Computed values

Q: What does PBE+D4 give for lutetium(III) phosphate (LuPO4) (P6_222, hexagonal)?
A: The mean atomic volume is 13.8 Å³ per atom.
In experiments on LuPO4 (I41/amd), the volume is 11.40 Å³/atom (diffraction).

Q: What does vdW-DF-C09 give for CuAlGeSe4 (I-4) (+2% biaxial strain in the (100) plane)?
A: The orientationally averaged effective hole mass (harmonic average) is 0.278 m0.

Q: What does GGA-PBEsol give for Fe3Sn (P63/mmc) (spins ferromagnetic)?
A: The density of states within about 0.2 eV of the Fermi energy is 0.646 states/eV per atom, the DOS spin polarization near E_F is -8.30 % and the maximum site-projected spin moment is 2.212 Bohr magnetons.
Measurements on Fe3Sn (D0_19, P63/mmc) find an ordered moment of 2.27 μB (for Fe, 77 K).

Task: estimate the GGA-PBE result for NbHf4N5 (I4/mmm, tetragonal) (+2.4% biaxial strain in the (100) plane) (remark: doubtful).
Answer: density of states within about 0.2 eV of the Fermi energy 0.344 states/eV per atom

Q: What does LDA give for AlInO3 (R32, rhombohedral)?
A: The conduction-band effective mass is 0.27 m0.

Q: What does GGA-PBE give for GaIn3Pt2 (P-4m2, tetragonal) (-2% uniaxial strain along [100])?
A: The density of states within about 0.2 eV of the Fermi energy is 0.410 states/eV per atom, the strain energy E_s is 1.894 meV/atom and the axial stress under uniaxial loading (tensile positive) is -1.371 GPa.

Task: estimate the GGA-PBEsol result for TiHfB2 (Pmc2_1, orthorhombic) (-1.5% biaxial strain in the (001) plane).
Answer: cell length a 3.075 Å, lattice parameter b 4.666 Å, cell parameter along the c axis 6.332 Å, density 9.065 g cm⁻³, mean nearest-neighbour distance 2.103 Å and min. Hf–1NN distance 2.436 Å

Q: What does rev-vdW-DF2 give for SnMnCl6 (R3, rhombohedral)?
A: The density is 3.175 g cm⁻³, the mean nearest-neighbour distance is 2.480 Å, the cell length a is 6.322 Å, the cell parameter along the c axis is 17.51 Å and the mean bond length between the Sn site and its 6 nearest neighbours is 2.475 Å.

Q: What does Tersoff (force field) give for SiGe (Pmma, orthorhombic)?
A: The mean atomic volume is 21.3 Å³ per atom.

Q: What does r²SCAN give for löllingite-type ruthenium diarsenide?
A: The computed E_gap is 0.58 eV.
Measurements on it find a band gap of 0.8 eV.

Q: What does MACE-MPA-0 (machine-learned potential) give for BST 50/50 (BaSrTi2O6) (Imm2, orthorhombic) (+1.5% biaxial strain in the (001) plane)?
A: The strain energy E_s is 5.669 meV/atom and the mean in-plane stress σ_∥ (positive = tensile) is 4.552 GPa.

Task: estimate the GGA-PBEsol result for Ni3RuGe4 (Pm, monoclinic) (+2.4% uniaxial strain along [001]).
Answer: computed E_gap 0.00 eV

Q: What does GGA-PBE give for HfZr2NbO8 (P-4m2) (+1.5% biaxial strain in the (001) plane)?
A: The strain perpendicular to the (001) plane is -0.637 %.

Task: estimate the GFN1-xTB (tight binding) result for ZnW6SiSe6 (P-6, hexagonal).
Answer: lowest optical phonon frequency at Γ (imaginary shown as negative) -248.5 cm-1

Task: estimate the GFN1-xTB (tight binding) result for Ga3ScN4 (P-6m2, hexagonal) (at 3 GPa) (remark: doubtful: it relaxed to a cell whose proportions differ from the given one's by over 8%).
Answer: mean atomic volume 11.4 Å³ per atom

Q: What does GGA-PBE give for cubic Rh2CuO4 (at 9 GPa)?
A: The net spin moment is 0.14 Bohr magnetons per atom.